DFT results

Q: What does DFT (r2SCAN) give for Bi7V24AsO72 (C2)?
A: The calculated band gap is 2.63 eV.

Task: estimate the G0W0 with spin-orbit coupling result for MgIn2GeN4 (Pc).
Answer: calculated band gap 2.26 eV

Task: estimate the hybrid DFT (HSE06) result for Pd2Sc2O7 (Fd-3m) (spin-paired calculation).
Answer: calculated band gap 3.16 eV

Q: What does an optimally tuned hybrid with spin-orbit coupling give for calcium-ferrite-type CaGa2O4 (Pnma)?
A: The calculated band gap is 5.82 eV.

Q: What does hybrid DFT (HSE06) give for BaSr2(AsO4)2 (R-3m)?
A: The calculated band gap is 6.14 eV.

Q: What does hybrid DFT (HSE06) give for Ca3Al2P4 (C2/c)?
A: The calculated band gap is 1.93 eV.

Q: What does DFT (r2SCAN) give for Zr4CuO2 (Cmcm)?
A: The calculated band gap is 0.00 eV.

Task: estimate the hybrid DFT (HSE06) result for SrBiO2(NO3) (Cmcm).
Answer: calculated band gap 3.41 eV

Q: What does DFT (r2SCAN) give for Li3YCu8 (P3m1)?
A: The calculated band gap is 0.00 eV.

Q: What does G0W0 with spin-orbit coupling give for kyawthuite (BiSbO4)?
A: The calculated band gap is 4.45 eV.

Q: What does hybrid DFT (HSE06) give for InB3O6 (R3)?
A: The calculated band gap is 3.69 eV.

Task: estimate the hybrid DFT (HSE06) result for Ti3TaN2 (Cmcm).
Answer: calculated band gap 0.00 eV

Q: What does DFT (r2SCAN) give for Sr2NiNbO6 (I4/m)?
A: The calculated band gap is 0.00 eV.

Task: estimate the HSE06+D3 result for β-HgS (F-43m).
Answer: calculated band gap 0.43 eV
In the lab, HgS (F-43m) shows an optical gap of 0.54 eV (film, absorption edge from transmission and reflection).

Q: What does DFT (r2SCAN) give for Lu2O2(O2) (C2/m)?
A: The calculated band gap is 4.30 eV.

Q: What does hybrid DFT (HSE06) give for Ba3Mo2O9 (R-3c)?
A: The calculated band gap is 4.22 eV.

Task: estimate the hybrid DFT (HSE06) result for ZrSn(BO3)2 (R-3).
Answer: calculated band gap 4.60 eV

Task: estimate the DFT (r2SCAN) result for Cs2WO4 (Pnma).
Answer: calculated band gap 5.53 eV

Q: What does r2SCAN+rVV10 give for Ti7Sn4 (C2/m)?
A: The calculated band gap is 0.00 eV.

Q: What does an optimally tuned hybrid with spin-orbit coupling give for Sr2La8SnSi5O26 (P1)?
A: The calculated band gap is 6.10 eV.

Task: estimate the hybrid DFT (HSE06) result for ZrAs4O12 (Pbcn).
Answer: calculated band gap 5.09 eV

Task: estimate the hybrid DFT (HSE06) result for LiN3 (C2/m).
Answer: calculated band gap 5.04 eV

Q: What does DFT (r2SCAN) give for Zn16Si7CO40 (Cm)?
A: The calculated band gap is 2.96 eV.

Task: estimate the DD-r2SCANH with spin-orbit coupling result for PbSb2O6-type CaSb2O6 (P-31m).
Answer: calculated band gap 6.39 eV
Measurements on CaSb2O6 (P-31m) find a band gap of 3.6 eV (layered structure).